Computed values

r2SCAN+rVV10 run on Ca(OH)I [Pnma] finished: hole self-trapping energy = 0.30 eV, depth of the hole polaron level = 1.35 eV
r2SCAN meta-GGA run on YCuSb [F-43m], (110) surface finished: γ_surf = 0.70 J m-2
r2SCAN meta-GGA run on Cs2ZnO2 [I4/mmm] finished: magnetization M = 0.00 Bohr magnetons per atom
r2SCAN+rVV10 run on copper(I) hydride [No. 186], (0001)-oriented surface (remark: may be polar) finished: γ_surf = 0.74 J m-2
HSE06 hybrid DFT run on CdSb2O4 [No. 60] finished: calculated minimum direct energy gap = 3.47 eV
r2SCAN meta-GGA run on RbZnP3O9 [R32] finished: density ρ = 2.88 g/cc, E_compound − E_competing phases = 8 meV per atom, cohesive energy Ec = 5.02 eV/atom
r2SCAN meta-GGA run on Pt2IrZr3Sc2 [No. 63] finished: E_f = -0.93 eV/atom
r2SCAN meta-GGA run on ZrTiO4 [I-4m2], (101) surface finished: γ_surf = 0.81 J m-2
r2SCAN meta-GGA run on Si: silicon with 1 B and 1 C added, in charge state +1, structure 2ae84d finished: relative energy (starting structure = 0) = -2.45 eV
GGA-PBE run on BiYBa [No. 139] finished: magnetization M = 0.27 Bohr magnetons per atom
r2SCAN+rVV10 run on chalcopyrite BeSnAs2 [I-42d] finished: density ρ = 5.24 g/cc, E_compound − E_competing phases = -77 meV per atom, cohesive energy Ec = 3.62 eV/atom
r2SCAN+rVV10 run on InSbO4 [Cmmm] finished: average volume per atom = 12.2 Å^3/atom
r2SCAN meta-GGA run on YTeF [No. 129] finished: average volume per atom = 23.1 Å^3/atom
r2SCAN meta-GGA run on zinc antimonite [No. 135] finished: average volume per atom = 15.6 Å^3/atom [measured: volume 15.28 Å³/atom (diffraction)]
r2SCAN meta-GGA run on Rh2USi2 [No. 139], H interstitial finished: binding energy Eb of one inserted H atom = -0.54 eV, effective volume of one added hydrogen atom = 2.1 Å^3, net cell magnetic moment change ΔM for one added H atom = 0.35 μB
r2SCAN meta-GGA run on Cu: the Cu(100) surface with 2 Cu and 1 Si added, structure a9ac6b finished: relative energy (starting structure = 0) = -0.60 eV
r2SCAN meta-GGA run on AlAuBa2 [No. 38] finished: magnetization M = 0.00 Bohr magnetons per atom
r2SCAN meta-GGA run on Li2MgTi2N4 [P-4m2] finished: density ρ = 3.18 g/cc, E_compound − E_competing phases = 156 meV per atom, cohesive energy Ec = 4.94 eV/atom
r2SCAN meta-GGA run on rocksalt lutetium monosulfide [No. 225] finished: magnetization M = 0.00 Bohr magnetons per atom
the study of a defect (r2SCAN, against HSE06's band edges) run on KBa3N3Te3 [No. 10], H interstitial finished: energy of formation of the defect with the Fermi energy at the gap centre, in the growth limit that favours it = 1.96 eV, E_f(H_i⁺, EF = E_VBM) = 0.73 eV
r2SCAN meta-GGA run on NiAcGe2 [No. 141], (114)-oriented surface, nonmagnetic calculation finished: γ_surf = 1.05 J m-2
r2SCAN+rVV10 run on K6SbCl3 [No. 31] finished: magnetization M = 0.00 Bohr magnetons per atom
r2SCAN run on GaSe, doped with 10^17.6 cm⁻³ Zn, grown at 800 °C with anion share 0.75 finished: log₁₀ of the free-hole density nh in cm⁻³ = 17.01, dopant chemical potential relative to saturation = -0.342 eV
r2SCAN+rVV10 run on AuThAs [No. 62], (102)-oriented surface finished: work function = 3.98 eV